- Mo2Ag2CuAl3 (P4mm): EAM (force field) volume 16.5 Å³ per atom
- tetragonal MoWB (P4/mbm), (1,1) superlattice: PET-OMAD-S (machine-learned potential) volume 12.1 Å³ per atom
- rock-salt quicklime (Fm-3m): SevenNet-0 (machine-learned potential) volume 14.2 Å³ per atom [measured: volume = 13.92 Å³/atom (298 K, diffraction)]
- CdTi2C (R-3m): r2SCAN meta-GGA volume 14.9 Å³ per atom
- monoclinic Ta2NiRh (P2/m), (2,2) superlattice: r2SCAN+rVV10 volume 14.8 Å³ per atom
- trigonal VCrN (P-31m), (2,2) superlattice: DFT (PBEsol) volume 9.7 Å³ per atom
- rutile-type calcium bromide: SevenNet-l3i5 (machine-learned potential) volume 34.6 Å³ per atom [measured: CaBr2 (Pnnm): volume = 32.74 Å³/atom (diffraction)]
- trigonal GdLuO3 (P-3m1), (2,2) superlattice: MACE-MPA-0 (machine-learned potential) volume 13.5 Å³ per atom